Computed values

Li2CaGeO4 (I-42m) / HSE06 / theoretical minimum direct band gap: 6.23 eV / theoretical Eg (with SOC): 6.21 eV / density: 3.63 g/cm^3 / energy above the convex hull of competing phases: -4 meV/atom
rutile PdF₂ (No. 136) / HSE06 / theoretical minimum direct band gap: 3.20 eV / density: 5.62 g/cm^3 / energy above the convex hull of competing phases: -168 meV/atom; vs experimental value: density = 5.76 g/cm³ (tetragonal, 298 K)
Cs₃ErTe₃ (No. 12) / HSE06 (remark: 4f levels left out) / theoretical minimum direct band gap: 2.90 eV / theoretical Eg (with SOC): 2.73 eV
Cs₂WO₄ (No. 62) / HSE06 / theoretical minimum direct band gap: 6.54 eV
BaC4O4 (I4/mcm) / HSE06 / theoretical minimum direct band gap: 4.25 eV
CaPbTi₂O₆ (No. 26) / HSE06 / theoretical minimum direct band gap: 3.55 eV / theoretical Eg (with SOC): 3.32 eV
Mg₂CdWO₆ (No. 4) / HSE06 / theoretical minimum direct band gap: 4.49 eV
stishovite (SiO₂) / HSE06 / theoretical minimum direct band gap: 7.66 eV; vs experimental value: optical gap = 8.75 eV (single crystal, 290 K, optical absorption threshold)